DFT results

1. cubic perovskite potassium niobium oxide: DFT (PBEsol) bulk modulus B 191 GPa [experimental value: KNbO3 (perovskite, Amm2): bulk modulus = 138 GPa]
2. MnMg$_{2}$In (Fm$\bar{3}$m): DFT (PBE) bulk modulus B 48 GPa
3. Nb$_{3}$Te$_{4}$ (P6$_{3}$/m): DFT (r2SCAN) bulk modulus B 61 GPa [experimental value: bulk modulus = 70 GPa (synchrotron powder X-ray diffraction in a diamond anvil cell)]
4. In2Ga2Se3Te (P3m1): MACE-MPA-0+D3(BJ) (machine-learned potential) bulk modulus B 28 GPa